Simulation summary

compound & symmetry & case & measured & theory & remark & result \\
\hline
zinc-blende gallium(III) phosphide & - & +2% strain along [110], no Poisson relaxation & unstrained GaP (F-43m): highest zone-centre phonon = 364.8 cm⁻¹ (far-infrared ellipsometry) & PBEsol & without LO-TO splitting & highest zone-center phonon 352 cm⁻¹ \\
L12 CuAu$_3$ & - & - & - & PBE & - & Drude plasma energy (mean over directions) 7.168 eV; resistivity times mean free path, ρλ (mean over directions) 10.43 10⁻¹⁶ Ω m² \\
Mg$_4$H$_2$O$_5$ & P-3m1 & uniaxial [1-100] strain of +1.5% & - & HSE06@PBE & - & calculated smallest direct gap 6.057 eV \\
ScGaSb2 & P3m1 & - & - & optB88-vdW & - & volume 32.9 Å³ per atom \\
MnFe2CoNi8 & P4mm & - & - & PET-OMat-S (machine-learned potential) & - & lowest optical phonon at the zone centre (negative if imaginary) 111.8 cm⁻¹ \\
cesium lead tin iodide (Cs$_2$PbSnI$_6$) & P4/m & biaxially strained by -2.4% in the (001) plane & - & PET-OMat-S (machine-learned potential) & - & energy relative to the unstrained cell 5.220 meV/atom; mean in-plane stress, positive in tension -0.743 GPa \\
vanadium oxide (V$_5$O$_{12}$) & C2 & - & - & PBE & - & formation energy -2.28 eV per atom \\
indium aluminum arsenide (In$_2$AlAs$_3$) & P3m1 & - & - & r2SCAN & - & elastic Debye temperature 286.6 K \\
copper zinc tin oxide (Cu$_2$ZnSnO$_4$) & P4mm & at p = 6 GPa & - & PBE+D3(BJ) & - & density of states within about 0.2 eV of the Fermi level 0.333 states/eV per atom \\
InGaSe2 & R3m & - & - & MACE-MPA-0+D3(BJ) (machine-learned potential) & without LO-TO splitting & highest zone-center phonon 258 cm⁻¹ \\
hafnium orthosilicate & Fmmm & - & HfSiO4 (I41/amd): volume = 10.73 Å³/atom (diffraction) & PBE & - & volume 23.9 Å³ per atom \\
ordered Zn$_{0.75}$Cd$_{0.25}$Br$_2$ & - & freestanding sheet & - & HSE06 & - & calculated smallest direct gap 4.773 eV \\
indium aluminum antimonide (In$_2$AlSb$_3$) & Imm2 & - & - & r2SCAN & - & shear modulus (Hill average) 25.60 GPa; Young's modulus (Hill average) 65.08 GPa; Poisson's ratio (Hill average) 0.271; Vickers hardness (empirical estimate) 3.865 GPa; longitudinal speed of sound in a polycrystal 3.962 km/s \\
ordered PtGe$_{0.125}$Si$_{0.875}$ & Pm & - & - & PBE & - & formation energy -0.64 eV per atom \\
Bi2RuFeO6 & R3 & - & - & LDA+U & - & magnetic moment 0.52 μB per atom \\
molybdenum platinum silicide (MoPt$_2$Si$_3$) & Pmc2$_1$ & uniaxial [001] strain of -1% & unstrained MoPt2Si3 (Pmc21): volume = 14.57 Å³/atom (293 K, diffraction) & PBEsol & - & volume 14.4 Å³ per atom \\
MgZnSiGeO6 & R3 & - & - & PBE & - & lattice constant a 4.912 Å; lattice constant c 13.90 Å; density 4.914 g/cm³; mean distance to the nearest neighbour 1.865 Å; shortest distance from Ge to its first shell of neighbours 1.880 Å; longest distance from Ge to its first shell of neighbours 1.972 Å \\
Sc2InN3 & P-3m1 & at 3 GPa & - & SevenNet-l3i5 (machine-learned potential) & - & volume 11.8 Å³ per atom \\
Al2PAs & R3m & - & - & PBE+D3(BJ) & - & hole mass (harmonic mean over directions) 0.275 m_e \\
cubic lanthanum aluminum oxide & - & in the unit cell of YAlO$_3$ & unstrained LaAlO3 (perovskite): band gap = 5.6 eV (d-state bandgap) & PBEsol & - & calculated band gap 3.52 eV \\
CdZnGeO$_4$ & Imma & - & - & PBEsol & - & hole mass (harmonic mean over directions) 1.076 m_e \\
rock-salt LaN & Fm-3m & - & volume = 18.50 Å³/atom (diffraction) & PBEsol & - & volume 18.1 Å³ per atom \\
nickel cobalt oxide (NiCoO$_2$) & R-3m & biaxially strained by +2.25% in the (0001) plane & - & rigid-ion Morse (force field) & - & energy relative to the unstrained cell 5.900 meV/atom; mean in-plane stress, positive in tension 3.017 GPa \\
SbNbS$_4$ & Cm & - & - & PBE+D3(BJ) & - & volume 21.0 Å³ per atom \\
scandium indium gallium oxide (ScInGa$_2$O$_6$) & P3m1 & biaxially strained by +0.5% in the (0001) plane & - & r2SCAN0 & - & calculated smallest direct gap 4.701 eV \\
ordered ZnS$_{0.75}$Te$_{0.25}$ & P3m1 & - & - & Stillinger-Weber (force field) & - & volume 22.2 Å³ per atom \\
Sc$_2$SeTe$_2$ & - & freestanding sheet, in-plane uniaxial ε = +2.4%, ⊥ shortest lattice translation, other dimensions kept constant & - & MACE-MPA-0 (machine-learned potential) & - & energy relative to the unstrained cell 3.429 meV/atom; uniaxial stress, positive in tension 1.561 N/m \\
ZnSn3O4 & P4mm & - & - & PBE+D3(BJ) & - & formation energy -1.26 eV per atom \\
trinickel silicide & Pm-3m & biaxially strained by +2.4% in the (111) plane & - & PBEsol & without LO-TO splitting & highest zone-center phonon 321 cm⁻¹ \\
ordered Ge$_{0.25}$Si$_{0.75}$O$_2$ & C2 & uniaxial [010] strain of -1% & - & rigid-ion Morse (force field) & - & energy relative to the unstrained cell 0.182 meV/atom; uniaxial stress, positive in tension -0.404 GPa \\
CaTiO$_2$Te & P3m1 & - & - & r2SCAN & doubtful: it includes the strain energy of another functional's geometry & formation energy -2.50 eV per atom \\
indium scandium aluminum nitride (In$_3$ScAl$_2$N$_6$) & P31m & uniaxial [11-20] strain of -2.4% & - & GW (G0W0 from PBE) & - & calculated band gap 1.84 eV \\